Computed values

Compound & Space group & Method & Calculated direct gap E$_{g}$,dir [eV] & experiment \\
\hline
Ta2O5 & Cmmm & DFT (PBEsol) & 2.732 & Ta2O5 (Amm2): band gap 4.0 eV (powder, diffuse reflectance) \\